Computed values

Within RS-DDH, tetragonal Rb₂TeCl₄Br₂ in I4/mmm is found to have a calculated Eg (direct) of 4.222 eV.

Within SCAN+rVV10, orthorhombic C₁₀H₆As₄O₄ in Fmmm is found to have a volume of 14 Å^3/atom.

tetragonal PdAuIn in I4mm ([001] axis strained by -2.25%, remaining dimensions unchanged) was studied in r2SCAN-L, where its calculated band gap equals 0.0 eV.

Within r2SCAN, tetragonal Cd₂Sn₂STe₃ in P4mm (at the lattice parameters of Pb₂Sn₂STe₃) is found to have a DOS within ~0.2 eV of EF of 0.188 states/eV per atom.

tetragonal Au₈In in I4/mmm (uniaxial strain ε = -0.75% along [110]) was studied in PBEsol, where its strain energy Es equals 0.184 meV atom⁻¹ and its uniaxial stress (tension positive) equals -0.303 GPa.

rhombohedral LaHgSbS in R-3m (ε_biax = -2.4% in the (0001) plane) was studied in r2SCAN, where its volume equals 28 Å^3/atom.

Within PBEsol, Lu3O4At in P4/mmm is found to have a bulk modulus K of 75 GPa.

Within rSCAN, monoclinic RuCo₂Ni in Cm ([100], [010] shear strain component = +1.5%) is found to have a DOS within ~0.2 eV of EF of 1.045 states/eV per atom, a mean Fermi velocity ⟨vF⟩ of 2.815 10⁵ m/s, a spin polarization ratio near the Fermi energy of -35.08 % and a highest spin magnetic moment among all atomic sites of 1.918 μB.

WSe3 in C2/m was studied in LDA (remark: doubtful: it includes the strain energy of another functional's geometry), where its ΔHf equals -0.1 eV/atom.

tetragonal Nb₃Ru₄Cu in I4/mmm was studied in PET-OMat-S (machine-learned potential), where its ΔHf equals -0.2 eV/atom.

tetragonal Co₂NiGa₃ in P4/mmm (ε_biax = -0.5% in the (001) plane) was studied in MACE-MPA-0 (machine-learned potential) (remark: doubtful: it relaxed to a cell whose proportions differ from the given one's by over 8%), where its strain energy Es equals 0.286 meV atom⁻¹ and its mean in-plane stress (negative in compression) equals -0.745 GPa.

tetragonal Na₂LiAsSe₄ in I-4 was studied in PET-OMat-S (machine-learned potential), where its volume equals 26 Å^3/atom.

Within r2SCAN, monoclinic W₃Cu₂Al₄ in C2/m is found to have a mean W-site bond distance (CN = 14) of 2.800 Å.

Within r2SCAN, orthorhombic FeNi in Pmma is found to have a magnetization M of 1.8 μB/atom. Experimentally, Fe0.5Ni0.5 (alloy, Fm-3m) has a saturation moment per atom of 1.69 μB (experimental value quoted from Swartzendruber et al.).

Within HSE06+D3(BJ), orthorhombic HfGeSeTe₃ in Cmc2₁ (under an applied pressure of 6 GPa) is found to have a calculated Eg (direct) of 0.538 eV.

tetragonal MnCuCo₄Sn₂ in P4/mmm (ε_biax = +1.5% in the (001) plane) was studied in r2SCAN (remark: doubtful: it relaxed to a cell whose proportions differ from the given one's by over 8%), where its DOS within ~0.4 eV of EF equals 0.632 states/eV per atom, its spin polarization ratio near the Fermi energy equals -29.95 %, its highest spin magnetic moment among all atomic sites equals 3.570 μB, its strain energy Es equals 2.924 meV atom⁻¹ and its mean in-plane stress (negative in compression) equals 2.437 GPa.

Within r2SCANh, monoclinic BT2 in C2/m ([100], [010] shear strain component = +3.38%) is found to have a calculated Eg (direct) of 3.843 eV.

Within PBEsol+DMFT, trigonal Ba₃Ta₂CrO₉ in P-3m1 is found to have a calculated band gap of 0.0 eV.

trigonal Zr₂SeS in P-3m1 was studied in HSE06, where its calculated band gap equals 0.0 eV.

monoclinic TiMnTe₄ in C2/m (ε_biax = -1.6% in the (100) plane) was studied in r2SCAN+rVV10, where its magnetization M equals 0.6 μB/atom.

Within LDA, Pt2AuAl in P4/mmm (remark: doubtful) is found to have a mean Fermi velocity ⟨vF⟩ of 10.22 10⁵ m/s.

Within MACE-MPA-0 (machine-learned potential), monoclinic Mg₂ScMoO₆ in C2/m is found to have a G_Hill of 77.54 GPa, a VRH Young's modulus of 199.8 GPa, a Hill-averaged Poisson ratio of 0.288, an aggregate compressional wave velocity VP of 7.963 km/s, a polycrystalline shear wave velocity of 4.344 km/s and a Debye characteristic temperature from elastic data of 638.4 K.

trigonal CsRbPdC₂ in P3m1 was studied in MS0, where its calculated band gap equals 1.7 eV.

tetragonal SrPdSe in I4₁md (at the lattice parameters of SrPdTe) was studied in HSE06, where its calculated Eg (direct) equals 0.556 eV.